{"formula": "NaLuSSe", "sg": "I41md", "xc": "r²SCAN", "mean electron mass [m_e]": 0.37}
{"formula": "FeCo", "sg": "Cmmm", "case": "uniaxial strain ε = +3% along [100]", "experimental value": "unstrained FeCo (phase not stated): band gap = 0 eV (metallic, no gap)", "xc": "WC", "computed band gap [eV]": 0.00}
{"formula": "LaLuO3", "sg": "P3m1", "experimental value": "LaLuO3 (perovskite, Pnma): optical gap = 5.6 eV", "xc": "GW (G₀W₀@PBE)", "remark": "doubtful: the result may have an error that comes from the set-up or the analysis", "computed band gap [eV]": 4.32}
{"formula": "NbScH2", "sg": "Pmmm", "case": "+2.4% isotropic strain within the (100) plane", "xc": "GGA-PBE", "lattice constant a [Å]": 3.031, "lattice constant b [Å]": 3.163, "lattice constant c [Å]": 5.034, "density [g/cm³]": 4.812, "mean distance to the nearest neighbour [Å]": 1.970, "shortest distance from Sc to its first shell of neighbours [Å]": 2.047}
{"formula": "Co2FeMoP2", "sg": "P-62m", "case": "uniaxial strain ε = +2% along [0001]", "xc": "GGA-PBE", "volume [Å³/atom]": 11.7}
{"formula": "CuBa2S3", "sg": "P-6", "case": "constrained to the Ba2CuSe3 lattice", "xc": "GGA-PBEsol", "net moment [μB/atom]": 0.16}
{"formula": "ScCu2AlO4", "sg": "P-3m1", "xc": "r²SCAN", "lowest optical phonon at the zone centre (negative if imaginary) [cm⁻¹]": 62.02}
{"formula": "huanzalaite (magnesium tungstate)", "xc": "mBJ", "mean electron mass [m_e]": 2.76}
{"formula": "B8N7P", "sg": "Cm", "case": "uniaxial strain ε = -1.6% along [100]", "xc": "GGA-PBE", "lattice constant a [Å]": 8.668, "lattice constant b [Å]": 2.648, "lattice constant c [Å]": 9.248, "density [g/cm³]": 3.422, "mean distance to the nearest neighbour [Å]": 1.582, "shortest distance from B to its first shell of neighbours [Å]": 1.538}
{"formula": "GaIn2Sb2As", "sg": "Imm2", "xc": "PBE+D4", "remark": "doubtful: it includes the strain energy of another functional's geometry", "energy of formation [eV/atom]": -0.06}
{"formula": "Ge5Si9", "sg": "C2", "case": "-0.8% isotropic strain within the (001) plane", "xc": "Tersoff (force field)", "energy relative to the unstrained cell [meV/atom]": 1.486, "mean in-plane stress, positive in tension [GPa]": -1.431}
{"formula": "Zn3Mg4O7", "sg": "R-3m", "case": "uniaxial strain ε = +1.5% along [1-100]", "xc": "SevenNet-0 (machine-learned potential)", "volume [Å³/atom]": 9.9}
{"formula": "TiLa2CaO6", "sg": "P21/c", "case": "uniaxial strain ε = +1.5% along [010]", "xc": "MACE-MPA-0 (machine-learned potential)", "energy relative to the unstrained cell [meV/atom]": 1.445, "uniaxial stress, positive in tension [GPa]": 2.254}
{"formula": "SnTe", "sg": "Pm-3m", "experimental value": "SnTe (Fm-3m): shear modulus = 20.8 GPa (isotropic average of measured elastic constants), Young's modulus = 51.2 GPa (ultrasonic pulse echo), Poisson's ratio = 0.267 (isotropic average of measured elastic constants), longitudinal speed of sound = 3.23 km/s (298 K), transverse speed of sound = 1838 m/s", "xc": "PET-OMAD-S (machine-learned potential)", "shear modulus (Hill average) [GPa]": 8.81, "Young's modulus (Hill average) [GPa]": 24.89, "energy relative to the rocksalt structure [meV/atom]": 197.5, "Poisson's ratio (Hill average)": 0.413, "longitudinal speed of sound in a polycrystal [km/s]": 2.832, "transverse speed of sound in a polycrystal [km/s]": 1.088}
{"formula": "VTiWNbO8", "sg": "Cm", "xc": "GGA-PBE", "remark": "doubtful: it includes the strain energy of another functional's geometry", "energy of formation [eV/atom]": -2.41}
{"formula": "tungsten disulfide (WS2)", "case": "ultrathin sheet, uniaxial strain of +4.5% parallel to the shortest primitive vector, no Poisson relaxation", "xc": "LDA", "ionization energy [eV]": 5.74}
{"formula": "RuCoAs", "sg": "P4/nmm", "xc": "LDA", "density [g/cm³]": 10.38, "mean distance to the nearest neighbour [Å]": 2.323, "lattice constant a [Å]": 3.579, "lattice constant c [Å]": 5.865, "mean distance from the Ru site to its 9 nearest neighbours [Å]": 2.628}
{"formula": "ordered Ga0.625Al0.375P0.375As0.625", "sg": "P3m1", "xc": "PET-OMAD-S (machine-learned potential)", "shear modulus (Hill average) [GPa]": 38.29, "Young's modulus (Hill average) [GPa]": 96.98, "elastic constant C11 [GPa]": 125.0, "elastic constant C12 [GPa]": 49.27, "elastic constant C13 [GPa]": 31.44, "elastic constant C33 [GPa]": 148.6}
{"formula": "MoSSe", "case": "sheet", "xc": "GGA-PBEsol", "remark": "doubtful", "ionization energy [eV]": 6.02}
{"formula": "Janus SnSSe", "sg": "P3m1", "xc": "PBE+D3(BJ)", "bulk modulus [GPa]": 35}
{"formula": "BiAlCo2", "sg": "P21", "xc": "GGA-PBE", "shortest distance from Al to its first shell of neighbours [Å]": 2.405, "longest distance from Al to its first shell of neighbours [Å]": 2.771}
{"formula": "InSc2Y3N6", "sg": "P2/m", "xc": "r²SCAN", "remark": "doubtful: it includes the strain energy of another functional's geometry", "energy of formation [eV/atom]": -1.65}
{"formula": "Li2TiWO6", "sg": "R3", "case": "at 6 GPa", "xc": "PET-OMat-S (machine-learned potential)", "volume [Å³/atom]": 10.3}
{"formula": "ordered Cd0.25Zn0.75S", "sg": "P3m1", "case": "uniaxial strain ε = +1.6% along [0001]", "xc": "GGA-PBE", "volume [Å³/atom]": 21.7}
{"formula": "MnPt2Co3", "sg": "P4/mmm", "xc": "WC", "net moment [μB/atom]": 1.14}
{"formula": "CuAl3", "sg": "Pm-3m", "xc": "r²SCAN", "volume [Å³/atom]": 14.7}
{"formula": "SnSi5C3Ge3", "sg": "P3m1", "xc": "GGA-PBE", "energy of formation [eV/atom]": 0.40}
{"formula": "ordered GaSe0.5S0.5", "case": "ultrathin sheet", "xc": "HSE03", "computed band gap [eV]": 3.00}
{"formula": "tantalum disilicide (TaSi2)", "sg": "I4/mmm", "case": "constrained to the WSi2 lattice", "xc": "GGA-PBE", "density of states within about 0.2 eV of the Fermi level [states/eV per atom]": 0.272}
{"formula": "RuTiO4", "sg": "P-421m", "case": "uniaxial strain ε = +1% along [001]", "xc": "GGA-PBE", "lowest optical phonon at the zone centre (negative if imaginary) [cm⁻¹]": 84.04}
{"formula": "H4CoO2BrCl", "sg": "Cm", "case": "spins antiparallel between neighbouring (010) planes", "xc": "HSE06", "computed band gap [eV]": 4.21}
{"formula": "Hf2PbSrO6", "sg": "P4/mmm", "xc": "GGA-PBEsol", "lowest optical phonon at the zone centre (negative if imaginary) [cm⁻¹]": -99.04}